compound & space group & system & method & remark & volume per atom [A^3/atom] & expt. \\
\hline
rhombohedral B$_{5}$NP$_{2}$As$_{2}$ & R3m, rhombohedral & - & PET-MAD-S 1.6 (machine-learned potential) & - & 11.4 & - \\
monoclinic Ga$_{2}$Al$_{3}$P$_{2}$As$_{3}$ & Cm, monoclinic & - & GFN1-xTB (tight binding) & - & 22.1 & - \\
rhombohedral NaSn$_{2}$As$_{2}$ & R-3m, rhombohedral & at 1 GPa & PET-OMAD-S (machine-learned potential) & - & 24.8 & NaSn2As2 (R-3m) at ambient pressure: volume = 25.55 Å³/atom (diffraction) \\
trigonal MgCdTe$_{2}$ & P3m1, trigonal & - & PBE & - & 35.4 & - \\
TiSiN2O & Cc & - & PBEsol & - & 14.2 & - \\
monoclinic SnGe$_{8}$Si & Cm, monoclinic & - & GFN1-xTB (tight binding) & - & 24.7 & - \\
trigonal InAl$_{2}$P$_{3}$ & P3m1, trigonal & - & PBE+D3 & - & 22.2 & - \\
cubic barium aluminum tantalate & Fm-3m, cubic & - & MACE-MPA-0 (machine-learned potential) & - & 13.0 & - \\
tetragonal MgSnZn$_{2}$O$_{4}$ & P-42m, tetragonal & - & PBE & - & 14.0 & - \\
orthorhombic TaWMo & Fmm2, orthorhombic & (001) in-plane biaxial strain of -1.5% & PBE & - & 16.4 & - \\
2H-aluminum nitride & - & +0.5% [0001] uniaxial strain & MEAM (force field) & - & 10.5 & unstrained AlN (P63mc): volume = 10.43 Å³/atom (diffraction) \\
rhombohedral LiBrF$_{6}$ & R-3, rhombohedral & - & vdW-DF-C09 & doubtful: it relaxed to a cell whose proportions differ from the given one's by over 8% & 13.4 & - \\